Computed values

According to MEAM (force field), hexagonal close-packed Ti (biaxially strained by +1% in the (0001) plane) has a volume of 17.8 Å^3/atom. Measurements on unstrained Ti (P63/mmc) find a volume of 17.66 Å³/atom (diffraction). At the rev-vdW-DF2 level, HfSnSe2Te2 (Pm) (biaxially strained by -1.2% in the (100) plane) shows a volume of 28.8 Å^3/atom. At the PBEsol level, alpha-BiFeO3 (biaxially strained by +1.2% in the (0001) plane) shows a volume of 12.3 Å^3/atom. In experiments on unstrained BiFeO3 (R3c), the volume is 12.36 Å³/atom (296 K, diffraction). At the PET-OMAD-S (machine-learned potential) level, SnSi4Ge5 (I-4m2) (uniaxially strained by +2% along [001]) shows a volume of 22.7 Å^3/atom. According to PBEsol, AlGaN2 (R-3m) has a volume of 8.8 Å^3/atom. At the MACE-MPA-0 (machine-learned potential) level, beta-HgS shows a volume of 27.1 Å^3/atom. In experiments on it, the volume is 25.05 Å³/atom (diffraction). According to PBE, MnRh3Pd3P4 (Amm2) has a volume of 14.3 Å^3/atom. At the r²SCAN level, Cs2ClBr (P4/mmm) shows a volume of 38.1 Å^3/atom. At the MACE-MPA-0+D3(BJ) (machine-learned potential) level, SnGeSi2O8 (P3m1) shows a volume of 20.5 Å^3/atom. At the PET-OMat-S (machine-learned potential) level, InGaNSb (P3m1) shows a volume of 22.4 Å^3/atom. According to PBE+D3(BJ), GeSi5C5Sn (Pm) (+1% biaxial strain in the (001) plane) has a volume of 12.6 Å^3/atom. At the PBEsol level, ZrTi2N3 (I4/mmm) shows a volume of 10.3 Å^3/atom. According to PBEsol, cubic CsGeI3 has a volume of 39.7 Å^3/atom. Measurements on CsGeI3 (R3m) find a volume of 42.79 Å³/atom (293 K, diffraction). At the SevenNet-0 (machine-learned potential) level, IrMn3N (Pm-3m) shows a volume of 11.9 Å^3/atom. Measurements on it find a volume of 11.98 Å³/atom (diffraction). At the PET-OMat-S (machine-learned potential) level, VTaNb2N4 (P3m1) (P3m1 ordering, 9% unlike pairs) shows a volume of 10.5 Å^3/atom. At the PET-OMAD-S (machine-learned potential) level, TlSe (P63/mmc) (biaxially strained by -0.5% in the (0001) plane) shows a volume of 31.9 Å^3/atom. When unstrained TlSe (I4/mcm) is measured, the volume is 28.02 Å³/atom (diffraction). According to GFN1-xTB (tight binding), wurtzite AlAs (P63mc) (uniaxially strained by -1.2% along [11-20]) has a volume of 21.6 Å^3/atom. When unstrained AlAs (F-43m) is measured, the volume is 22.67 Å³/atom (diffraction). According to PBEsol, AgCu2Al (F-43m) (pressurized to 6 GPa) has a volume of 13.0 Å^3/atom. At the PBEsol level, β-pyrochlore CsOs2O6 (pressurized to 3 GPa) shows a volume of 14.2 Å^3/atom. At the PBEsol level, YScSi2O7 (C2) (biaxially strained by +1.6% in the (100) plane) shows a volume of 12.4 Å^3/atom. According to GFN1-xTB (tight binding), GeSi11 (Pmm2) has a volume of 22.2 Å^3/atom. At the PBEsol level, MgZnSi2As4 (I-4) shows a volume of 22.4 Å^3/atom. According to MACE-MPA-0 (machine-learned potential), CoAuIn3 (P3m1) has a volume of 20.1 Å^3/atom. According to revPBE, rock-salt NbC has a volume of 11.4 Å^3/atom. In the lab, NbC (Fm-3m) shows a volume of 11.16 Å³/atom (diffraction).